{"compound": "ordered CdSe₀.₅Te₀.₅", "space_group": "R3m", "system": "ε_biax = +2% in the (0001) plane, all other strains zero", "method": "HSE06@PBE", "theoretical electronic band gap [eV]": 0.7}
{"compound": "AlN", "system": "biaxially strained by -0.8% in the (10-10) plane", "method": "HSEsol", "theoretical minimum direct band gap [eV]": 5.386, "lab value": "unstrained AlN (wurtzite, P63mc): band gap 6.0 eV (300 K)"}
{"compound": "VS₂", "system": "free-standing 2D crystal", "method": "PBEsol", "average nearest-neighbor distance ⟨d_NN⟩ [angstrom]": 2.339, "vertical distance between the top and bottom atoms [angstrom]": 2.974, "unit-cell edge length a [angstrom]": 3.128, "average V-site bond length (6 nearest neighbors) [angstrom]": 2.339}
{"compound": "Sn₇FeNb₁₀", "space_group": "P-31m", "method": "PBE", "unit-cell edge length a [angstrom]": 8.424, "cell length c [angstrom]": 5.635}
{"compound": "NbLuO₄", "space_group": "P2/c", "method": "HSEsol", "theoretical minimum direct band gap [eV]": 5.177}
{"compound": "Co3Ni4Al4", "space_group": "P3m1", "method": "MACE-MPA-0 (machine-learned potential)", "lowest zone-center optical phonon frequency (negative if imaginary) [cm⁻¹]": 77.49}
{"compound": "TaBi2SbO10", "space_group": "P4mm", "method": "MACE-MPA-0 (machine-learned potential)", "remark": "doubtful: it relaxed to a cell whose proportions differ from the given one's by over 8%", "lowest zone-center optical phonon frequency (negative if imaginary) [cm⁻¹]": -142.2}
{"compound": "NbAlPbLaO₆", "space_group": "F-43m", "system": "under 10 GPa pressure", "method": "r2SCAN", "electronic DOS in a window of about ±0.2 eV centered on the Fermi energy [states/eV per atom]": 0.502}
{"compound": "Ta6CN2", "space_group": "P312", "method": "PET-MAD-S 1.6 (machine-learned potential)", "cell volume per atom [Å^3/atom]": 13}
{"compound": "Ti₂SiN", "space_group": "R-3m", "system": "biaxially strained by +2.25% in the (11-20) plane", "method": "PET-OMat-S (machine-learned potential)", "total energy per atom referenced to zero strain [meV/atom]": 9.741, "average in-plane stress (tensile positive) [GPa]": 5.533}
{"compound": "AlB₅N₆", "space_group": "P3m1", "system": "+1% uniaxial deformation along [1-100]", "method": "PET-OMat-S+D3(BJ) (machine-learned potential)", "total energy per atom referenced to zero strain [meV/atom]": 1.444, "σ_uniaxial (tensile > 0) [GPa]": 6.969}
{"compound": "rock-salt NaBr", "space_group": "Fm-3m", "system": "under 1.5 GPa pressure", "method": "r2SCAN", "cell volume per atom [Å^3/atom]": 25, "lab value": "NaBr (Fm-3m) at ambient pressure: volume 26.65 Å³/atom (305 K, diffraction)"}
{"compound": "TaSi₂C₃", "space_group": "P3m1", "method": "SevenNet-l3i5 (machine-learned potential)", "remark": "without LO-TO splitting", "highest Γ-point phonon frequency [cm⁻¹]": 828}
{"compound": "NbZrSr₂O₆", "space_group": "P4/mmm", "system": "P4mm symmetry prior to optimization", "method": "r2SCAN", "ΔH_f [eV atom⁻¹]": -3.3}
{"compound": "Y2CoO4", "space_group": "I4/mmm", "system": "at 4 GPa", "method": "PW91", "magnetization M [μ_B/atom]": 0.2}
{"compound": "BaCaAl7Ga", "space_group": "P2", "system": "-1% biaxial strain in the (010) plane", "method": "SevenNet-l3i5 (machine-learned potential)", "total energy per atom referenced to zero strain [meV/atom]": 0.987, "average in-plane stress (tensile positive) [GPa]": -0.703}